Simulation summary

C18H11BrCl2N2O (#2) was studied in HSE06 hybrid DFT, where its computed E_gap equals 3.26 eV.
Within HSE06 hybrid DFT, manganese iridium telluride (MnIr2Te6) (#12) is found to have a computed E_gap of 0.00 eV.
Within HSE06 hybrid DFT, LiTl2MnI6 (P-1) is found to have a computed E_gap of 0.10 eV.
mercury gallium aluminum telluride (HgGaAlTe4) (#82) was studied in HSE06 hybrid DFT, where its computed E_gap equals 1.91 eV.
manganese niobium vanadium oxide (MnNbVO6) (#11) was studied in HSE06 hybrid DFT, where its computed E_gap equals 2.45 eV.
rock salt InN (#225) was studied in GW (G0W0@r2SCAN), where its computed E_gap equals 0.87 eV. In experiments on InN (P63mc), the band gap is 0.7 eV (photoluminescence).
C13H9CuN3O3S2 (#2) was studied in HSE06 hybrid DFT, where its computed E_gap equals 2.59 eV.
Ba2MgSbO6 (Fm-3m) was studied in HSE06 hybrid DFT, where its computed E_gap equals 0.00 eV.
Within r2SCAN meta-GGA, cesium potassium copper fluoride (CsK4Cu3F12) (#204) is found to have a computed E_gap of 0.00 eV.
Within HSE06 hybrid DFT, C6H9ClN2O6P2 (#2) is found to have a computed E_gap of 3.36 eV.
stannite SnFeCu2S4 was studied in GW (G0W0@r2SCAN), where its computed E_gap equals 0.62 eV. Measurements on SnFeCu2S4 (I-42m) find a band gap of 1.3 eV.
NaClO4·H2O (#15) was studied in HSE06 hybrid DFT, where its computed E_gap equals 7.57 eV.